Calculated properties

When a (001) film of ScN (about 14 Å thick) is calculated with r²SCAN, the calculated Eg (direct) is 0.347 eV. Experiment gives bulk HfO2 (monoclinic, P21/c) a smallest direct gap of 5.61 eV (powder, 300 K, diffuse reflectance). We ran PBEsol on the (010) face of monoclinic hafnium oxide (film thickness 5.2 Å) and found that its calculated Eg (direct) is 1.912 eV. Measurements on bulk LiF (Fm-3m) find a band gap of 14.2 eV. We ran HSE06@PBE on the (001) face of lithium fluoride [Fm-3m, no. 225] (film thickness 10.0 Å) and found that its calculated Eg (direct) is 8.836 eV. When ordered W0.5Mo0.5S1.5Se0.5 [Cm, no. 8] is calculated with r²SCAN, the calculated Eg (direct) is 1.650 eV.